Simulation summary

With PBEsol, we obtain for rutile-type RuO₂ (ε_biax = +1% in the (001) plane) a lattice constant a of 4.511 Å, a unit-cell parameter c of 3.069 Å, a ρ of 7.078 g/cm³, an average nearest-neighbor distance of 1.946 Å, a minimum first-shell coordination distance d_min of Ru of 1.946 Å and a longest center-to-vertex distance in the Ru coordination polyhedron of 1.975 Å. In experiments on unstrained RuO2 (P42/mnm), a = 4.5, c = 3.107 Å. In experiments on unstrained RuO2 (tetragonal, P42/mnm), the density is 6970 kg/m³ (298 K). With PBEsol, we obtain for TiCd (P4/nmm) a lattice constant a of 2.857 Å, a unit-cell parameter c of 8.912 Å, a ρ of 7.318 g/cm³ and an average nearest-neighbor distance of 2.833 Å. In the lab, TiCd (P4/nmm) shows a = 2.904, c = 8.954 Å (X-ray powder photographs). Calculations on ordered Hf₀.₂₅Ti₀.₇₅N (Cmmm) with PBEsol yield a lattice constant a of 6.056 Å, a lattice parameter b of 8.580 Å, a unit-cell parameter c of 3.040 Å, a ρ of 7.950 g/cm³ and an average nearest-neighbor distance of 2.127 Å. With PBEsol, we obtain for TiSi₂C₃ (P3m1) (ε_biax = +1.5% in the (0001) plane) a lattice constant a of 3.191 Å, a unit-cell parameter c of 7.809 Å, a ρ of 3.378 g/cm³, an average nearest-neighbor distance of 1.921 Å, a minimum first-shell coordination distance d_min of Ti of 1.995 Å and a longest center-to-vertex distance in the Ti coordination polyhedron of 2.066 Å.